First-principles data

r²SCAN run on Na2TiN2 in C2/c, #15 finished: bulk modulus = 69 GPa
r²SCAN run on Al2Si34C35O in Fmm2, #42 finished: bulk modulus = 223 GPa
r2SCAN+rVV10 run on BaAc6Sb4Te2Se in I4/mmm, #139 finished: bulk modulus = 53 GPa
r²SCAN run on MnTcSi14N32 in P-1, #2 finished: bulk modulus = 338 GPa
r²SCAN run on FeNiB in Fmmm, #69 finished: bulk modulus = 246 GPa
r²SCAN run on BaSiC3 in R-3m, #166 finished: bulk modulus = 105 GPa
r2SCAN+rVV10 run on SrAg2Si2 in I4/mmm, #139 finished: bulk modulus = 82 GPa
r2SCAN+rVV10 run on KAl6O2N5 in P-4m2, #115 finished: bulk modulus = 153 GPa
r2SCAN+rVV10 run on thallium metavanadate in P21/m, #11 finished: bulk modulus = 35 GPa
r²SCAN run on Sm3Ru2Ge4 in C2/m, #12 finished: bulk modulus = 104 GPa
r²SCAN run on Li3YPt2In2 in R3m, #160 finished: bulk modulus = 79 GPa
r²SCAN run on YBO3 in R-3c finished: bulk modulus = 147 GPa; vs observed: YBO3 (monoclinic pseudo-vaterite, C2/c): bulk modulus 164 GPa (high-pressure powder XRD)
r²SCAN run on LaMgAlSiN4 in I-4 finished: bulk modulus = 153 GPa
r2SCAN+rVV10 run on Th2N2ClF in R-3m, #166 finished: bulk modulus = 69 GPa
r²SCAN run on HfTiWC3 in Imm2 finished: bulk modulus = 298 GPa
r2SCAN+rVV10 run on TlLa8Ga3N12 in P-1, #2 finished: bulk modulus = 126 GPa
r2SCAN+D4 run on 1T-hafnium ditelluride in P-3m1, #164 finished: bulk modulus = 24 GPa
r²SCAN run on CsPt5SnTe2 in Pmma finished: bulk modulus = 50 GPa
r2SCAN+U run on Li4Fe3CrO8 in P-4m2, #115 finished: bulk modulus = 144 GPa
r2SCAN+rVV10 run on CsAgZn12Al2 in Amm2 finished: bulk modulus = 55 GPa
r²SCAN run on Mg4In2N in Cmmm, #65 finished: bulk modulus = 66 GPa
r2SCAN+U run on CaFeHfSb2(PO4)6 in R3, #146 finished: bulk modulus = 62 GPa
r²SCAN run on Sc6InGa in P-6m2, #187 finished: bulk modulus = 69 GPa
r2SCAN+rVV10 run on LaIr in Cmcm, #63 finished: bulk modulus = 98 GPa
r2SCAN+U run on Mn2CrSbO6 in P21, #4 finished: bulk modulus = 154 GPa
r²SCAN run on Na2ZnGeO4 in I-4, #82 finished: bulk modulus = 70 GPa
r2SCAN+rVV10 run on Rh5Ge2Bi in Pbam, #55 finished: bulk modulus = 160 GPa
r2SCAN+U+rVV10 run on ZnMo3F20 in P-1 finished: bulk modulus = 18 GPa
r2SCAN+rVV10 run on Ni2Cu2Zn3Ge in Pn-3m, #224 finished: bulk modulus = 160 GPa
r2SCAN+rVV10 run on ZnGaON in R3m, #160 finished: bulk modulus = 177 GPa
r2SCAN+U run on KMn2F5 in Cmmm, #65 finished: bulk modulus = 67 GPa
r2SCAN+rVV10 run on LiRh4In5 in Cmmm, #65 finished: bulk modulus = 141 GPa